Y4Rh3 (I-43d, #220)
functional: r2SCAN
E_form: -0.7 eV per atom

MgBi2 (Pnnm, #58)
functional: r2SCAN+rVV10
E_form: -0.1 eV per atom

stannite copper cadmium tin sulfide
functional: r2SCAN+rVV10
E_form: -0.5 eV per atom

NaScTi2O6 (C2/c, #15)
functional: r2SCAN
E_form: -3.3 eV per atom

SrBeSbF (P4/nmm, #129)
functional: r2SCAN
E_form: -1.9 eV per atom

ScIrTe (F-43m)
functional: HSE06
E_form: -1.1 eV per atom

CdNiO2 (R-3m, #166)
functional: r2SCAN+U
E_form: -1.2 eV per atom

CsFe2As2 (I4/mmm)
functional: r2SCAN
E_form: -0.4 eV per atom

K2Ag (I4/mcm), no spin
functional: r2SCAN
E_form: 0.1 eV per atom

Ta2Mo3 (I4/mmm)
functional: r2SCAN
E_form: -0.2 eV per atom

TiNb2C3 (C2/m, #12)
functional: r2SCAN
E_form: -0.8 eV per atom

Ta2AgB3 (P-3m1, #164)
functional: r2SCAN+rVV10
E_form: -0.5 eV per atom

LiVRhIn (F-43m, #216)
functional: r2SCAN
E_form: -0.3 eV per atom

MgPtBi (F-43m, #216)
functional: r2SCAN
E_form: -0.6 eV per atom

RbB2AsO6 (Pna21, #33)
functional: r2SCAN
E_form: -2.1 eV per atom

YRhTe (F-43m)
functional: r2SCAN+rVV10
E_form: -1.2 eV per atom

ZnSb2 (I4122, #98)
functional: r2SCAN+rVV10
E_form: 0.0 eV per atom

VP2O7 (P21/c, #14)
functional: r2SCAN
E_form: -2.4 eV per atom

LiTiNbO5 (I4/m, #87), spin polarisation off
functional: r2SCAN
E_form: -2.9 eV per atom

Y3Cu2O6 (I4/mmm)
functional: r2SCAN
E_form: -2.7 eV per atom

delta′-Ti2N (I41/amd)
functional: r2SCAN
E_form: -1.4 eV per atom
experimental value: Ti2N (P42/mnm): formation enthalpy -397.4 kJ/mol (handbook value quoted as experimental)

Cs4Pr2Se3S4 (P2, #3)
functional: r2SCAN
E_form: -1.6 eV per atom

ordered TiGe0.5Si1.5 (C2221, #20)
functional: r2SCAN
E_form: -0.5 eV per atom

BaAgScTe3 (Pnma, #62)
functional: r2SCAN
E_form: -1.4 eV per atom

Fe2CoAl (Immm, #71)
functional: r2SCAN
E_form: -0.2 eV per atom

silica (SiO2) (Immm, #71)
functional: r2SCAN
E_form: -3.0 eV per atom
experimental value: SiO2 (phase not stated): formation enthalpy -910.9 kJ/mol, or -3.147 eV/atom (298.15 K, solid)

CdSiP2 (I-42d)
functional: r2SCAN
E_form: -0.3 eV per atom
experimental value: formation enthalpy -108.8 kJ/mol

Li3Hf3Ta2Co5Ge5 (C2, #5)
functional: r2SCAN+rVV10
E_form: -0.5 eV per atom

Tl3GeTe3 (R-3, #148)
functional: optB88-vdW
E_form: -0.1 eV per atom

Lu3HfTe4 (R-3m, #166), spin polarisation off
functional: r2SCAN+rVV10
E_form: -1.0 eV per atom

CaCd2P2 (P-3m1)
functional: r2SCAN
E_form: -0.7 eV per atom

ThNF (R-3m)
functional: r2SCAN
E_form: -3.1 eV per atom